Simulation summary

- La₂LuO₆Y (Pm), N_{O} (next to 2 La, 2 Lu and 1 Y), 1 in 24: DFT-PBE total spin moment m_s of the cell 1 μB, maximum spin magnetic moment on a single atom 0.677 μB
- strontium magnesium fluoride (Cmc2₁): PBE+D3(BJ) (remark: doubtful: it includes the strain energy of another functional's geometry) formation enthalpy -3.8 eV atom⁻¹
- β-silicon nitride (P6₃/m), O_{N} (site 1 of 2), 1 in 16: vdW-DF-cx (remark: doubtful: it includes the strain energy of another functional's geometry) ΔE_sub 1.4 eV
- AsIr₂S₂Sb (P2₁), (001) surface, 17.7 Å film: DFT-PBE calculated minimum direct band gap 0.626 eV
- Ge₂NiTi (Pmn2₁), (100) surface, 7.7 Å film: DFT-PBEsol surface energy γ 1.3 J/m^2
- MoS₂Te₂Ti (P6̄m2): rev-vdW-DF2 a-axis lattice constant 3.309 angstrom, lattice parameter c 13.61 angstrom
- CdNi₃Si₂Ti₃ (Amm2): MACE-MPA-0 (machine-learned potential) mean atomic volume 14 Å³ per atom
- AgAu₇In₃Ni₅ (Amm2), Ga_{In} (next to 10 Au and 2 Ni), 1 in 6: DFT-r2SCAN near-Fermi-level density of states (DOS, window half-width ≈ 0.4 eV) 0.569 states/eV per atom
- ordered Hf₀.₅Zr₀.₅O₂, (010)-cut slab, about 10 Å thick (on the ordered crystal's own axes): HSE06@PBE CBM depth below vacuum 3.1 eV
- I₂NbS₂, Te_{I} in a sheet, 25% Te: DFT (LDA) (remark: doubtful) electron work function 5.4 eV
- ordered Hf₀.₇₅Zr₀.₂₅O₂ (P4̄m2), Ta_{Hf} (site 1 of 2), 16.7% Ta: DFT-r2SCAN total spin moment m_s of the cell 0.996 μB, maximum spin magnetic moment on a single atom 0.712 μB
- ordered Ga₀.₅Al₀.₅N (R3̄m), V_{Al}⁰, 32-atom cell, from the pure elements: DFT-r2SCAN (remark: doubtful: it includes the strain energy of another functional's geometry) defect formation enthalpy ΔH_f 7.9 eV
- Li2TaNbO6 (R-3), (11-20) surface, 7.7 Å film: DFT-PBEsol CBM depth below vacuum 4.2 eV
- ordered Mg₀.₅Zn₁.₅SnO₄ (R3̄m): DFT-PBE Debye temperature Θ_D from the average sound velocity 434.8 K
- Hg₂S₂TeZn (Cm), Znᵢ⁰, 30-atom cell: revPBE+D3(BJ) calculated widest band gap in the vicinity of the Fermi level 0.211 eV, calculated gap between the highest occupied and lowest unoccupied levels 0.211 eV
- SiTa (P6₃/mmc), (0001) surface, 19.7 Å film: DFT-PBE electron work function 4.8 eV
- GeSb2S4, sheet: rev-vdW-DF2 (remark: doubtful) ionization potential 6.2 eV
- ordered In₀.₃Ga₀.₅Al₀.₂Sb (Pm): r2SCAN+D3(BJ) (remark: doubtful: it includes the strain energy of another functional's geometry) ΔH_mix relative to Ga₄AlSb₅ (Cm) and In₄AlSb₅ (Cm) 8.224 meV/atom
- zinc tungstate (P2/c), (001) surface, 10.0 Å film: DFT-r2SCAN (remark: doubtful: it includes the strain energy of another functional's geometry) surface energy γ 1.1 J/m^2
- Si3Ge2Sn (Imm2): PET-OMAD-S (machine-learned potential) Debye temperature Θ_D from the average sound velocity 341.0 K
- C₂MoSi (P3m1), (112̄0) surface, 9.3 Å film: DFT (LDA) (remark: doubtful: it includes the strain energy of another functional's geometry) surface energy γ 2.3 J/m^2
- cadmium diphosphide (I4₁22): DFT-r2SCAN mean atomic volume 22 Å³ per atom; vs experiment: CdP2 (Pna21): volume 23.07 Å³/atom (diffraction)
- CoNi2Cu3 (Pmmm), (110) surface, 6.2 Å film: DFT-PBE surface energy γ 1.7 J/m^2
- Hf₂O₁₆Si₄SnZr (P4̄m2): DFT-PBEsol mean atomic volume 11 Å³ per atom
- AlTi₂Zr₃ (R32): DFT-PBE near-Fermi-level density of states (DOS, window half-width ≈ 0.4 eV) 1.183 states/eV per atom
- BaPbH6 (R-3m), (11-20) surface, 7.2 Å film: WC ionization potential 4.7 eV
- TaNbRu2 (P2/m), (100) surface, 9.0 Å film: DFT-PBEsol near-Fermi-level density of states (DOS, window half-width ≈ 0.2 eV) 0.594 states/eV per atom
- GeNa₂S₃ (Cmc2₁): DFT-r2SCAN hole effective mass m_h* harmonically averaged over directions 1.361 m0
- ordered Ba₀.₅Sr₀.₅Hf₀.₅Zr₀.₅O₃ (I4̄): rSCAN calculated widest band gap in the vicinity of the Fermi level 4.207 eV, calculated gap between the highest occupied and lowest unoccupied levels 4.207 eV
- AlInO₅P (P1): SevenNet-l3i5+D3(BJ) (machine-learned potential) Voigt–Reuss–Hill shear modulus 40.69 GPa, Young's modulus E in the Hill approximation 101.3 GPa, max. Γ phonon freq. (computed cell) 1081 cm^-1, ΔH_mix relative to In₂PO₅ (P1̄) and Al₂PO₅ (P1̄) -36.44 meV/atom, Poisson's ratio (Voigt–Reuss–Hill average) 0.244, longitudinal wave velocity of the polycrystalline aggregate 5.208 km s⁻¹
- wurtzite aluminum phosphide: GW (G0W0 from PBE) calculated E_g 2.8 eV; vs experiment: AlP (F-43m): band gap 2.45 eV (300 K, indirect)
- YbSi (Cmcm), (001) surface, 5.8 Å film: PET-OMat-S (machine-learned potential) surface energy γ 1.3 J/m^2